Calculated properties

crystal	symmetry	functional	volume [Å³/atom]	measured
trigonal TlErMgBr6	P-31c, No. 163	r²SCAN+rVV10	33.3	-
orthorhombic CH3N2ORb	Pbca, No. 61	r²SCAN+rVV10	11.2	-
tetragonal Ba4MnAs4	P42/nmc, No. 137	r²SCAN+rVV10	33.4	-
orthorhombic ZrAt2Cl	Cmcm, No. 63	r²SCAN+rVV10	36.5	-
tetragonal RbAuTe2	P4/mbm, No. 127	r²SCAN+rVV10	34.7	-
orthorhombic CsSc(SeO3)2	Pnma, No. 62	DFT (r2SCAN)	17.4	volume 17.12 Å³/atom (298 K, diffraction)
orthorhombic NbFe6Al6	Immm, No. 71	DFT (r2SCAN)	13.4	-
monoclinic Tl5I5Br	C2/m, No. 12	r²SCAN+rVV10	41.0	-
monoclinic Ba2AuZnN	P21/m, No. 11	r²SCAN+rVV10	25.9	-
trigonal Ra2PoBr2	P-3m1, No. 164	r²SCAN+rVV10	43.9	-
Sc6PtAs2Se3	C2/m	DFT (r2SCAN)	20.6	-
orthorhombic MoRhCu	Imm2, No. 44	DFT (r2SCAN)	13.6	-
orthorhombic K2Mn(SO4)F3	Pbcn, No. 60	r²SCAN+U	15.0	volume 15.02 Å³/atom (diffraction)
orthorhombic V3Sn	Cmcm, No. 63	DFT (r2SCAN)	15.5	V3Sn (Pm-3n): volume 15.44 Å³/atom (diffraction)
rhombohedral Li4Y3PuSe8	R-3m, No. 166	DFT (r2SCAN)	23.5	-
tetragonal Mg8In	I4/mmm, No. 139	DFT (r2SCAN)	22.5	-